When Ge2SiN4 (space group No. 74) (-2.25% biaxial strain in the (001) plane) is calculated with PET-OMAD-S (machine-learned potential), the E_strained − E_unstrained is 14.28 meV atom⁻¹ and the ⟨σ∥⟩ (tension positive) is -11.11 GPa. We ran DFT (PBEsol) on germanium disulfide (space group No. 122) (+3% biaxial strain in the (001) plane, other dimensions held) (remark: without LO-TO splitting) and found that its ω_max(Γ) is 394 cm⁻¹. When the scandium tin phosphide Sc2SnP (space group No. 63) is calculated with mBEEF (remark: doubtful: it includes the strain energy of another functional's geometry), the enthalpy of formation is -1.09 eV/atom. We ran r2SCAN meta-GGA on In4BSb5 (space group No. 44) (-0.5% biaxial strain in the (001) plane) and found that its lattice constant a is 4.404 Å, its b lattice parameter is 22.21 Å, its c is 6.355 Å, its crystal density is 5.765 g cm⁻³, its mean NN distance is 2.617 Å and its smallest first-neighbour distance of indium is 2.789 Å. When ordered ZrNbSn0.75Ge0.25 (space group No. 38) is calculated with r2SCAN meta-GGA, the mean bond length at the Ge site for 9-fold coordination is 2.867 Å. We ran r2SCAN meta-GGA on GaAlAs2 (space group Pmn21) and found that its crystal density is 4.484 g cm⁻³, its mean NN distance is 2.453 Å, its lattice constant a is 4.000 Å, its b lattice parameter is 6.927 Å, its c is 6.590 Å and its average distance from the As site to its 4 nearest neighbors is 2.457 Å. We ran r2SCAN meta-GGA on the titanium vanadium germanide TiVGe (space group No. 189) and found that its electronic density of states near the Fermi level (within about 0.2 eV) is 0.689 states/eV per atom, its spin polarization P close to the Fermi level is 9.32 %, its highest spin magnetic moment among all atomic sites is 1.520 Bohr magnetons and its energy relative to the P4/nmm phase is 77.76 meV atom⁻¹. When Ti2P2TeSe (space group Imm2) is calculated with HISS+SOC, the calculated Eg is 0.00 eV. We ran HSE06 hybrid DFT on the barium cadmium oxide BaCdO2 (space group No. 152) and found that its incompressibility is 76 GPa. When SnCdAg2Se2Te2 (space group No. 42) is calculated with r2SCAN meta-GGA, the cell volume per atom is 30.9 Å³/atom. When W2B (space group I4/mcm) (-1.5% biaxial strain in the (110) plane) is calculated with HSE06 hybrid DFT, the calculated Eg is 0.00 eV. In experiments on unstrained W2B (I4/mcm), the band gap is 0 eV (a metal, no gap). When Al3Cu3Se4S2 (space group No. 8) is calculated with SevenNet-0 (machine-learned potential), the cell volume per atom is 21.2 Å³/atom. We ran r2SCAN meta-GGA on the La-Pd-Ir-Mg compound La2PdIrMg4 (space group No. 38) (on the lattice of La2PdIrIn4) (remark: without LO-TO splitting) and found that its ω_max(Γ) is 279 cm⁻¹. We ran r2SCAN meta-GGA on the Eu-Ag-Sn compound EuAgSn3 (space group No. 107) (remark: without LO-TO splitting) and found that its ω_max(Γ) is 178 cm⁻¹. When Ge3Si6C (space group Cm) (-1.5% uniaxial strain along [001]) is calculated with BEEF-vdW, the cell volume per atom is 19.1 Å³/atom. When Ca2SrBaSb2O (space group No. 107) (-1.2% biaxial strain in the (001) plane) is calculated with HSE06 hybrid DFT, the calculated Eg is 1.19 eV. When Ta2WSiC4 (space group P3m1) (+1.6% biaxial strain in the (0001) plane, other dimensions held) is calculated with DFT (PBEsol) (remark: without LO-TO splitting), the ω_max(Γ) is 688 cm⁻¹. When the francium osmium fluoride FrOsF6 (space group No. 148) is calculated with DFT (PBEsol), the incompressibility is 8 GPa. When Rb3SbTe3 (space group No. 160) is calculated with HSE06 hybrid DFT, the cell volume per atom is 44.5 Å³/atom. We ran r2SCAN meta-GGA on the Y-Au-Ag-Mg compound YAuAgMg (space group No. 216) and found that its electronic density of states near the Fermi level (within about 0.2 eV) is 0.585 states/eV per atom, its average Fermi velocity is 6.297 10⁵ m/s, its ħω_p (directional average) is 5.746 eV and its ⟨ρλ⟩ (orientational average) is 10.69 10⁻¹⁶ Ω m². When the tantalum cadmium chloride Ta2CdCl6 (space group No. 12) (on the lattice of V2CdCl6) is calculated with SOGGA, the electronic density of states near the Fermi level (within about 0.2 eV) is 0.340 states/eV per atom. When the calcium gold fluoride CaAuF5 (space group No. 2) is calculated with HSE06 hybrid DFT, the cell volume per atom is 18.6 Å³/atom. When ordered Sc0.5Al0.5N (space group No. 123) (at 6 GPa) is calculated with vdW-DF3-opt1, the cell volume per atom is 9.7 Å³/atom. We ran DFT (PBEsol) on Mo6RuCo (space group Pm-3) (remark: without LO-TO splitting) and found that its ω_max(Γ) is 294 cm⁻¹. We ran PET-OMAD-S (machine-learned potential) on beta-rubidium silanide and found that its lowest optical phonon frequency at Γ (imaginary shown as negative) is 46.80 cm⁻¹. We ran rev-vdW-DF2 on beryllium acetylide (space group No. 136) and found that its calculated Eg is 1.60 eV. We ran PET-OMAD-S (machine-learned potential) on ordered AlP0.8As0.2 (space group No. 119) (-3.6% uniaxial strain along [100]) and found that its E_strained − E_unstrained is 10.02 meV atom⁻¹ and its uniaxial tensile stress (negative in compression) is -4.237 GPa. We ran r2SCAN meta-GGA on AgTaF6 (space group P42/mcm) and found that its cell volume per atom is 14.7 Å³/atom. Experimentally, it has a volume of 14.98 Å³/atom (diffraction). We ran WC on the tin copper sulfide SnCuS2 (space group No. 53) and found that its electronic density of states near the Fermi level (within about 0.2 eV) is 0.482 states/eV per atom. When the Zr-Ag-Al compound ZrAgAl2 (space group No. 123) is calculated with HSE06 hybrid DFT, the electronic density of states near the Fermi level (within about 0.2 eV) is 0.302 states/eV per atom, the average Fermi velocity is 7.201 10⁵ m/s, the GH is 63.73 GPa, the isotropic Young's modulus in the Voigt–Reuss–Hill (VRH) scheme is 160.2 GPa, the C11 is 177.5 GPa and the C12 is 79.96 GPa. We ran HSE06 hybrid DFT on Ca2Mg2SiGe (space group Pmc21) (on the lattice of Sr2Mg2SiGe) and found that its calculated Eg is 0.37 eV. We ran HSE06 hybrid DFT on open-framework silicon (Si24) (+1.6% uniaxial strain along [010], other dimensions held) and found that its lowest optical phonon frequency at Γ (imaginary shown as negative) is 63.30 cm⁻¹.